DFT results

anti-K2NiF4-type Ca4P2O was studied in DFT-PBEsol, where its volume equals 21.1 Å³ per atom.
Within PBEsol+SOC, RbVN2 [Fd-3m] is found to have a volume of 17.4 Å³ per atom.
Na2PdO2 [Cmc2_1] was studied in DFT-HSE06, where its volume equals 13.0 Å³ per atom.
Within HSE12s, chalcopyrite copper gallium sulfide is found to have a volume of 19.0 Å³ per atom. As measured, CuGaS2 (I-42d) has a volume of 18.75 Å³/atom (diffraction).